DFT results

compound	symmetry	case	theory	remark	result	lab value
Hf3TiCN3	Pmmm, No. 47	-	r2SCAN meta-GGA	without LO-TO splitting	ω_max(Γ) 652 cm⁻¹	-
hcp Co	-	+1.5% shear strain between [1-100] and [0001]	r2SCAN meta-GGA	-	lowest q = 0 optical phonon frequency ν_opt (minus sign if imaginary) -248.8 cm⁻¹	-
MgTa2O6	C2/m, No. 12	-	DFT (PBEsol)	-	bulk elastic modulus 117 GPa	MgTa2O6 (P42/mnm): bulk modulus 205.8 GPa (powder, high-pressure synchrotron X-ray diffraction)
Ta2VN3	Cm, No. 8	-	r2SCAN+SOC	-	average DOS within approximately ±0.2 eV of the Fermi level 0.055 states/eV per atom	-
Rb3P	P63/mmc, No. 194	-	MACE-MPA-0 (machine-learned potential)	-	lowest q = 0 optical phonon frequency ν_opt (minus sign if imaginary) 36.87 cm⁻¹	-
Li3PO4	I-42m, No. 121	-	optB86b-vdW	doubtful	mh* (harmonic average over directions) 8.101 m_e	-
Cd2BeSSe2	P3m1, No. 156	-	DFT (PBEsol)	-	elastic stiffness c13 43.37 GPa; elastic stiffness c33 123.8 GPa; elastic stiffness c44 16.13 GPa; polycrystalline Poisson's ratio ν (Hill average) 0.352; longitudinal acoustic velocity (polycrystalline average) 4.107 km/s; transverse sound velocity vt of the polycrystalline aggregate 1.964 km/s	-
orthorhombic LaScO3	Pnma, No. 62	-	r2SCAN+D3(BJ)-ATM	-	lowest q = 0 optical phonon frequency ν_opt (minus sign if imaginary) 92.55 cm⁻¹; average high-frequency dielectric constant 4.634; mean long-wavelength refractive index 2.153	LaScO3 (Pnma): refractive index 2.11 (film, ellipsometry at 400 nm)